DFT results

cadmium hafnate (R3c, rhombohedral) | SevenNet-l3i5 (machine-learned potential) | cell volume per atom 13.1 Å³ per atom
NaCl-type barium sulfide | AM05 | cell volume per atom 32.7 Å³ per atom [expt.: volume 32.58 Å³/atom (diffraction)]
4H-silicon carbide | PBEsol | cell volume per atom 10.3 Å³ per atom [expt.: SiC (R3m): volume 10.36 Å³/atom (diffraction)]
Ta4Nb2AsPC4 (Cm, monoclinic) | PET-OMAD-S (machine-learned potential) | cell volume per atom 14.0 Å³ per atom
SnGeSi8C10 (C222, orthorhombic) | PBE | cell volume per atom 11.2 Å³ per atom
SrPtIn2 (Cmcm, orthorhombic) | PBE | cell volume per atom 25.2 Å³ per atom
Cs2TlFeF6 (Fm-3m, cubic) | PBE | cell volume per atom 20.7 Å³ per atom
ScSbSeTe2 (R3m, rhombohedral) | PBE+D3(BJ) | cell volume per atom 27.7 Å³ per atom